DFT results

When Y3Cu2AgAl3 in P-6 is calculated with vdW-DF3-opt1 (remark: doubtful: it includes the strain energy of another functional's geometry), the ΔE_mix vs. P-62m YAgAl and P-62m YCuAl is -3.800 meV per atom.
We ran GGA-PBEsol on CeRh2Ge2 in I4/mmm and found that its lattice constant a is 4.107 angstrom, its unit cell dimension c is 10.36 angstrom, its theoretical density is 9.332 g/cm3, its mean distance to the closest neighbouring atom is 2.589 angstrom and its shortest interatomic distance d_min is 2.445 angstrom. In experiments on it, a = 4.16, c = 10.438 Å (CeAl2Ga2 type).
We ran r2SCAN+SOC on a neutral N vacancy (site 4 of 4) in NbW3Al2N6 in P1 (36-atom cell) and found that its density of states within about 0.4 eV of the Fermi energy is 0.279 states/eV per atom.
When Bi incorporated on the Te sublattice (BiTe) (site 4 of 7) in Cd2Hg4ZnTe7 in Cm (1 out of 21) is calculated with HSE, the energy of substitution is 2.28 eV.
When ZrNb2MoS8 in Pmm2 is calculated with rVV10 (remark: doubtful: two programs disagree under rVV10), the density of states within about 0.4 eV of the Fermi energy is 0.515 states/eV per atom.
We ran PBEsol+D3(BJ) on a (010)-oriented surface of CdZn2S3 in Cc (17.6 Å thick film) and found that its electron affinity (EA) is 4.20 eV.
We ran HISS on a (11-20)-oriented surface of NiRhF6 in P312 (9.5 Å thick film) and found that its maximum spin magnetic moment on a single atom is 1.797 μ_B.
When a (001)-oriented surface of V5Ru2 in C2/m (13.1 Å thick film) is calculated with HSE (remark: doubtful: it includes the strain energy of another functional's geometry), the γ_surf is 3.30 J/m^2.
We ran r2SCAN+D4 on a (11-20)-oriented surface of CsO3Br in R3m (12.9 Å thick film) and found that its computed minimum direct band gap is 4.651 eV.
We ran HSE03 on a (101)-oriented surface of MgZr2As2 in P4/mbm (12.8 Å thick film) and found that its electron work function is 3.72 eV.
We ran r²SCAN on SrPt2Zn4 in P42/mnm and found that its mean atomic volume is 17.7 Å³/atom.
We ran SCAN+rVV10 on ordered SnSe0.25S0.25Te0.5 in Pm and found that its formation energy from the elements is -0.31 eV per atom.
When neutral antisite Ni on the Co sublattice (NiCo) (next to 4 Co, 4 Mn and 4 Ni) in Mn2Co3Ni3 in P4mm (32-atom supercell) is calculated with r²SCAN, the density of states within about 0.4 eV of the Fermi energy is 0.708 states/eV per atom, the spin polarisation in the vicinity of the Fermi level is -47.35 %, the total spin moment per cell is 57.4 μ_B and the maximum spin magnetic moment on a single atom is 3.614 μ_B.
We ran HISS on a (100)-oriented surface of ZrGaSe in P4/nmm (7.3 Å thick film) and found that its computed band-gap energy is 0.00 eV.
We ran r²SCAN on a (10-10)-oriented surface of Zr3Ni4Si2 in P-62m (21.8 Å thick film) and found that its computed band-gap energy is 0.00 eV.
We ran GGA-PBEsol on ordered ZnSn0.5Ge0.5As2 in I-4 and found that its shear sound speed (polycrystalline) is 2.542 km s⁻¹ and its θD from the mean sound velocity is 292.9 K.
When Au6GeBi2 in P-3m1 is calculated with HSE12, the density of states within about 0.2 eV of the Fermi energy is 0.229 states/eV per atom.
We ran r²SCAN on Ca5AuZn4 in P4/mmm and found that its lattice constant a is 3.629 angstrom and its unit cell dimension c is 18.41 angstrom.
We ran r2SCAN-L on NaCaCrH6 in F-43m and found that its maximum spin magnetic moment on a single atom is 2.798 μ_B.
We ran HSE on Mg incorporated on the Ca sublattice (MgCa) in orthorhombic perovskite calcium titanium trioxide (1 out of 8) and found that its computed maximum gap around the Fermi energy is 4.018 eV and its computed HOMO-LUMO gap is 4.018 eV. Measurements on undoped CaTiO3 (perovskite, Pnma) find a band gap of 3.56 eV.
We ran PET-OMat-S (machine-learned potential) on V6Ni3Pt in Amm2 and found that its shear modulus (VRH average) is 41.69 GPa, its isotropic Young's modulus in the Voigt–Reuss–Hill (VRH) scheme is 116.8 GPa, its largest normal-mode wavenumber at the simulation cell's Brillouin-zone center is 318.9 cm⁻¹, its Voigt-Reuss-Hill Poisson ratio ν_VRH is 0.400, its longitudinal sound speed in the polycrystalline material is 5.326 km s⁻¹ and its shear sound speed (polycrystalline) is 2.170 km s⁻¹.
When a (11-20)-oriented surface of ordered Mg0.25Hg0.5Zn0.25Te in R3m (6.8 Å thick film) is calculated with HSE, the mean distance to the closest neighbouring atom is 2.714 angstrom, the height difference between the highest and lowest nuclei in the film is 5.053 angstrom and the shortest interatomic distance d_min is 2.599 angstrom.
We ran rev-vdW-DF2 on HfZrAu2Ge4 in P4mm and found that its density of states within about 0.4 eV of the Fermi energy is 0.440 states/eV per atom.
We ran HSE on YSc4AlN6 in Pm and found that its computed maximum gap around the Fermi energy is 1.207 eV and its computed HOMO-LUMO gap is 1.207 eV.
We ran GFN1-xTB (tight binding) on a 2D sheet of ZrSSe and found that its computed band-gap energy is 0.77 eV.
We ran r²SCAN on a (10-10)-oriented surface of Ta2RuN3 in P-62m (17.7 Å thick film) and found that its γ_surf is 3.22 J/m^2.
We ran r2SCAN+D3(BJ)-ATM on a 2D sheet of SnPt2O6 in C2/m (2-layer-thick film) and found that its energy of cleavage is 0.36 J/m^2.
We ran HSE on sodium lutetium sulfide in R-3m and found that its mean atomic volume is 21.9 Å³/atom. Experimentally, it has a volume of 21.49 Å³/atom (293 K, diffraction).
When Ta3Sn in Pm-3n is calculated with DFT-LDA, the density of states within about 0.4 eV of the Fermi energy is 1.015 states/eV per atom.
When Se4TeO in C2 is calculated with DFT-LDA, the me* is 0.46 mₑ.
We ran r²SCAN on As incorporated on the Sb sublattice (AsSb) (site 1 of 3) in Sr2Ni3AuSb4 in C222 (1 out of 12) and found that its lattice constant a is 6.437 angstrom, its cell length b is 6.439 angstrom, its unit cell dimension c is 10.35 angstrom, its average nearest-neighbor distance at the 4-coordinate dopant site is 2.455 angstrom and its per-atom volume change ΔV/V0 is -1.328 %.
We ran r2SCAN+D3(BJ) on In3TiGa5Sb9 in P1 (near pair) and found that its total spin moment per cell is 2 μ_B and its maximum spin magnetic moment on a single atom is 0.984 μ_B.